Computed values

Cd5Hg2S7 [R3m] by DFT-LDA (remark: doubtful: the gap is so narrow that the bands may be inverted) => effective mass of electrons 0.04 mₑ
PdFeB2 [Imma] by DFT (PBEsol) => net magnetization 0.19 Bohr magnetons per atom
antifluorite Rb2S [Fm-3m], at 6 GPa by DFT (PBE) => cell volume per atom 31.9 Å³ per atom [measured: Rb2S (Fm-3m) at ambient pressure: volume 37.31 Å³/atom (diffraction)]
Ag2TaNbO6 [R-3] by DFT-LDA => ΔEf -2.24 eV/atom
ordered RuGe0.25Si0.75 [Pm] by PET-OMat-S (machine-learned potential) => cell volume per atom 14.0 Å³ per atom
FePt [R-3m], spins alternating (10-11) planes by DFT (PBEsol) => net magnetization 0.00 Bohr magnetons per atom [measured: FePt (P4/mmm): saturation moment per atom 1.7 μB (magnetization)]
Ta3VO10 [Pm], +1.6% biaxial strain in the (001) plane by DFT (PBE) => strain energy per atom 4.595 meV/atom, avg. in-plane stress (+ = tension) 3.459 GPa
CaAuGe [P-62m] by PET-OMAD-S (machine-learned potential) => cell volume per atom 20.2 Å³ per atom [measured: CaAuGe (Pnma): volume 20.76 Å³/atom (diffraction)]